Within GGA-PBEsol, La<sub>4</sub>Al<sub>2</sub>O [I4/mmm, No. 139] is found to have a density of states within about 0.2 eV of the Fermi level of 0.960 states/eV per atom, a shear modulus (Hill average) of 13.33 GPa, a Young's modulus (Hill average) of 37.07 GPa, an elastic constant C11 of 113.0 GPa, an elastic constant C12 of 33.87 GPa and an elastic constant C13 of 38.46 GPa.
Within rev-vdW-DF2, NiPS<sub>3</sub> [C2/m, No. 12] is found to have a net magnetic moment of 0.00 μB per atom.
V<sub>7</sub>Mo<sub>2</sub> [C2/m, No. 12] (at 2 gigapascals) was studied in GGA-PBEsol, where its calculated band gap equals 0.00 eV.
C15 ZrCo2 [Fd-3m] was studied in MS2, where its density of states within about 0.2 eV of the Fermi level equals 1.267 states/eV per atom.
PtSi4 [Ccce] (at 5 GPa) was studied in WC, where its density of states within about 0.2 eV of the Fermi level equals 0.114 states/eV per atom.
Within GGA-PBEsol, AgBiTe<sub>2</sub> [R-3m, No. 166] (P-3m1 starting geometry) (remark: doubtful) is found to have an energy relative to the R-3m structure of -6.20 meV/atom.
Within HSE, Sc<sub>4</sub>GaC<sub>2</sub>Sb [P-6m2, No. 187] is found to have a bulk modulus of 103 GPa.
Cd<sub>2</sub>SnS<sub>3</sub> [Immm, No. 71] was studied in GGA-PBEsol, where its volume equals 21.0 Å³ per atom.
Al<sub>5</sub>InP<sub>2</sub>As<sub>4</sub> [P3m1, No. 156] was studied in r²SCAN, where its formation energy equals -0.60 eV per atom.
C10H14MgN4O8 [P-1] (at 3 GPa) was studied in LDA (remark: doubtful), where its mean electron effective mass equals 2.02 electron masses.
ScCuV<sub>2</sub>O<sub>7</sub> [C2, No. 5] was studied in r2SCAN-L, where its formation energy equals -2.52 eV per atom.
Within PBEsol+D3(BJ), AsOF [P21] (+1% biaxial strain in the (010) plane) is found to have a mean electron effective mass of 1.14 electron masses.
Hf<sub>4</sub>ZrSnN<sub>8</sub> [Amm2, No. 38] (uniaxial strain ∥ [010]: +2.4%) was studied in GGA-PBEsol, where its energy relative to the unstrained cell equals 10.68 meV/atom and its uniaxial stress, positive in tension equals 11.97 GPa.
Within rev-vdW-DF2, Cr<sub>2</sub>PdTe<sub>6</sub> [P-31m, No. 162] is found to have a net magnetic moment of 0.56 μB per atom.
Within GGA-PBEsol, Pd<sub>2</sub>Au<sub>2</sub>In<sub>3</sub>Sn [Pmm2, No. 25] is found to have a volume of 19.3 Å³ per atom.
Within LDA, C6H6N2OSe2 [P21] (on the lattice of C6H6N2OS2) is found to have a hole mass (harmonic mean over directions) of 1.913 m_e.
Co<sub>2</sub>PtAl<sub>3</sub> [P4/mmm, No. 123] was studied in GGA-PBEsol (remark: without LO-TO splitting), where its highest zone-center phonon frequency equals 385 cm⁻¹.
Within GGA-PBEsol, Sr<sub>2</sub>Cu<sub>2</sub>ZrSe<sub>5</sub> [C2/m, No. 12] (+3% strain along the [010] axis, no transverse cell relaxation) (remark: doubtful: the gap is so narrow that the bands may be crossed or inverted) is found to have a calculated smallest direct gap of 0.260 eV.
Sn<sub>3</sub>S<sub>2</sub>SeTe<sub>3</sub> [R3, No. 146] was studied in r2SCAN+D3(BJ), where its reflectance at 589 nm equals 36.45 %, its refractive index at 589 nm equals 3.363, its extinction coefficient at 589 nm equals 1.460, its refractive index at 193 nm equals 1.246 and its extinction coefficient at 193 nm equals 2.407.
Ba<sub>2</sub>AuP [R3m, No. 160] was studied in GGA-PBEsol, where its mean electron effective mass equals 0.39 electron masses.
Y<sub>6</sub>AgIn<sub>5</sub> [Cmmm, No. 65] (uniaxial strain ∥ [001]: +1.6%) was studied in r²SCAN, where its lattice constant a equals 5.271 Å, its lattice constant b equals 15.82 Å, its lattice constant c equals 7.547 Å, its density equals 6.412 g/cm³, its mean distance to the nearest neighbour equals 3.207 Å and its shortest distance from Y to its first shell of neighbours equals 3.181 Å.
Pb<sub>2</sub>ZrTiN<sub>4</sub> [P4mm, No. 99] was studied in r²SCAN, where its hole mass (harmonic mean over directions) equals 0.333 m_e.
Within r²SCAN, Cd<sub>2</sub>Hg<sub>2</sub>ZnSe<sub>3</sub>S<sub>2</sub> [Cm, No. 8] ((100) biaxial strain, ε = +2%) is found to have a volume of 26.9 Å³ per atom.
Within r²SCAN, Cu<sub>2</sub>ZnGaTe<sub>4</sub> [I-4, No. 82] (+1% strain along the [100] axis, no transverse cell relaxation) is found to have a density of states within about 0.2 eV of the Fermi level of 0.453 states/eV per atom, an energy relative to the unstrained cell of 0.778 meV/atom and a uniaxial stress, positive in tension of 0.875 GPa.
In the lab, C6HBr2N3O6 (C2) shows a volume of 14.61 Å³/atom (296 K, diffraction). C<sub>6</sub>HBr<sub>2</sub>N<sub>3</sub>O<sub>6</sub> [C2, No. 5] was studied in r2SCAN+rVV10, where its volume equals 13.6 Å³ per atom.
Within r²SCAN, La<sub>2</sub>C<sub>2</sub>N<sub>4</sub>O [C2/c, No. 15] (remark: doubtful) is found to have a hole mass (harmonic mean over directions) of 1.673 m_e.
Within vdW-DF3-opt2, RuGe [P6<sub>3</sub>/mmc, No. 194] (starting from the NiAs-type structure) is found to have a density of states within about 0.2 eV of the Fermi level of 0.572 states/eV per atom.
Pb<sub>4</sub>SiC<sub>3</sub> [P-6m2, No. 187] was studied in r²SCAN (remark: doubtful: it includes the strain energy of another functional's geometry), where its formation energy equals 1.80 eV per atom.
Within EAM (force field), TaTiAl<sub>10</sub> [R-3, No. 148] ((11-20) biaxial strain, ε = -1%) is found to have a volume of 16.9 Å³ per atom.
Within MS-PBEl, ScRh5Sb [P4/mmm] is found to have a density of states within about 0.2 eV of the Fermi level of 0.917 states/eV per atom.
Within HSE06+D3(BJ), TiZr3S4Se4 [P3m1] (on the lattice of TiW3S4Se4) is found to have a calculated band gap of 0.00 eV.
Within r²SCAN, LiNCO [R-3] is found to have a volume of 12.9 Å³ per atom.